Computed values

## ordered Ca₄Mg₂.₅Zn₀.₅ [Cmmm, orthorhombic]
MACE-MPA-0 (machine-learned potential) results
volume: 32 Å³/atom

## ordered PbS₀.₇₅Se₀.₂₅ [P2₁/m, monoclinic]
DFT-HSE06 results
volume: 27 Å³/atom

## K₂PtSb₂ [Cmcm, orthorhombic]
DFT-PBEsol results
volume: 32 Å³/atom

## Cd5STe4 [C2/m]
DFT-PBEsol results
volume: 26 Å³/atom

## VPtSe3Te [Pm]
rVV10 results
volume: 23 Å³/atom

## In₂F₃ [C2/m, monoclinic]
DFT-PBEsol results
volume: 18 Å³/atom

## Rh₂Pd₁₃ [P-1, triclinic]
DFT-PBEsol results
volume: 14 Å³/atom

## Ti₂IrCo₂PtAl₂ [P-4m2, tetragonal]
DFT-PBEsol results
volume: 13 Å³/atom

## PdPt₄Te [Cm, monoclinic]
PET-OMat-S (machine-learned potential) results
volume: 17 Å³/atom

## CoPd₂Pt₂Ni₄ [Imm2, orthorhombic]
DFT-r2SCAN results
volume: 13 Å³/atom

## NbW₆Al [C2/m, monoclinic]
HISS results
volume: 16 Å³/atom

## BaVS3 [C2221]
DFT-PBEsol results
volume: 21 Å³/atom
lab value: volume = 21.73 Å³/atom (diffraction)